Computed values

compound, space group, case, measured, theory, remark, result
GaAl7N8, Cmmm, +2% biaxial strain in the (001) plane, -, r2SCAN, -, "energy relative to the unstrained cell 13.95 meV/atom; mean in-plane stress, positive in tension 13.13 GPa"
Ta2WMoP4, No. 187, -, -, PBEsol, -, density of states within about 0.2 eV of the Fermi level 0.437 states/eV per atom; shear modulus (Hill average) 138.1 GPa; Young's modulus (Hill average) 345.1 GPa; elastic constant C11 334.4 GPa; elastic constant C12 131.4 GPa; elastic constant C13 179.1 GPa
Au2CuSbSe4, No. 121, -, -, BEEF-vdW, -, formation energy -0.02 eV per atom
CaLaAg2, No. 225, -, -, mBEEF, -, volume 26.7 Å³ per atom
HfIn3N4, Pm-3m, -0.8% biaxial strain in the (110) plane, -, MACE-MPA-0 (machine-learned potential), -, lowest optical phonon at the zone centre (negative if imaginary) 68.58 cm⁻¹
PtGeSTe, C2/m, -, -, r2SCAN, without LO-TO splitting, highest zone-center phonon frequency 330 cm⁻¹
ZrTi2SnS8, No. 10, under biaxial strain of +1.5% in the (001) plane, -, LDA, -, density of states within about 0.4 eV of the Fermi level 0.190 states/eV per atom
LiTiPdIn, No. 216, -, -, TASK, -, mean electron effective mass 1.54 electron masses
HgP2, No. 33, -, -, optB88-vdW, -, mean electron effective mass 0.22 electron masses
MgGa2, No. 227, -, -, PBEsol+SOC, -, density of states within about 0.2 eV of the Fermi level 0.374 states/eV per atom
HfV3O8, No. 71, -, -, PBEsol, doubtful: the cell and its end members may not have kept one structure, energy of mixing from VO2 and HfO2 in the P42/mnm structure 60.85 meV/atom
NiAuBi3, P21/m, +4.5% shear strain between [010] and [001], -, MACE-MPA-0 (machine-learned potential), -, energy relative to the unstrained cell 2.299 meV/atom; shear stress 0.626 GPa
NaAuTe, No. 186, -, NaAuTe (P63/mmc): volume 25.54 Å³/atom (diffraction), HSE06, doubtful, volume 26.8 Å³ per atom
PdNiGe, No. 129, -, -, rev-vdW-DF2, -, calculated band gap 0.00 eV
Ag2ZnSiSe2S2, No. 7, -, -, r2SCAN, doubtful, hole mass (harmonic mean over directions) 0.972 m_e
SiO2, Ibam, -2.4% uniaxial strain along [100], unstrained SiO2 (phase not stated): band gap 9.0 eV (indirect), HSE06, -, calculated band gap 7.69 eV
In4Ga3AlAs8, No. 115, -, -, r2SCAN, -, volume 25.5 Å³ per atom
2H-silver aluminate, -, under biaxial strain of -1.5% in the (11-20) plane, "unstrained AgAlO2 (β, cristobalite type): band gap 2.95 eV", M06-2X, -, calculated band gap 6.67 eV
HgCd5S3Se3, No. 156, -, -, WC, -, hole mass (harmonic mean over directions) 0.168 m_e
Ag4Au4Se3S, No. 8, -, -, HSE06, -, mean distance from S to its 4 nearest neighbours 2.424 Å; mean distance from Se to its 4 nearest neighbours 2.525 Å
Mn2BiS, No. 166, -, -, PBEsol, -, density of states within about 0.2 eV of the Fermi level 0.613 states/eV per atom; mean Fermi velocity 3.881 10⁵ m/s; spin polarisation near the Fermi level -20.02 %; shear modulus (Hill average) 36.93 GPa; Young's modulus (Hill average) 93.50 GPa; elastic constant C11 109.9 GPa
Ba3SrNb2O9, No. 164, -, -, r2SCAN, -, lattice constant a 5.958 Å; lattice constant c 7.644 Å; density 5.860 g/cm³; mean distance to the nearest neighbour 2.173 Å; shortest distance from Nb to its first shell of neighbours 1.894 Å; longest distance from Nb to its first shell of neighbours 1.894 Å
CaSiPAs, No. 24, -, -, PBEsol, -, lowest optical phonon at the zone centre (negative if imaginary) 60.29 cm⁻¹
CdZn4S2Te3, R3m, "+1.6% biaxial strain in the (10-10) plane, other dimensions held", -, HSE06, -, mean distance to the nearest neighbour 2.512 Å; shortest distance from S to its first shell of neighbours 2.362 Å; longest distance from S to its first shell of neighbours 2.598 Å
ordered TaTe1.5Se0.5, No. 164, -, -, LDA, doubtful: it includes the strain energy of another functional's geometry, formation energy -0.38 eV per atom
Pb2CdS2Se, No. 164, under 3 GPa, -, HSE12s, -, calculated band gap 0.99 eV
Ba2SrIn, P4mm, -, -, HSE06, -, elastic constant C13 10.17 GPa; elastic constant C33 17.44 GPa; elastic constant C44 8.73 GPa; Poisson's ratio (Hill average) 0.265; longitudinal speed of sound in a polycrystal 2.416 km/s; transverse speed of sound in a polycrystal 1.365 km/s
Hf3Bi2, No. 166, -, -, HSE06, -, calculated band gap 0.00 eV
CdZn2STe2, No. 119, "+3% strain along [001], no Poisson relaxation", -, HSE06, -, calculated band gap 1.54 eV
CaMgSbCl, R-3m, -, -, r2SCAN+D3(BJ), -, volume 26.7 Å³ per atom
BaMgBiH, No. 156, -, -, DD-RSH-CAM, -, calculated smallest direct gap 2.305 eV
ZnRhCuSi, No. 216, -, -, HSE06, doubtful: the cell is unstable against strain in DFT, elastic constant C11 149.5 GPa; elastic constant C12 181.3 GPa; elastic constant C44 58.32 GPa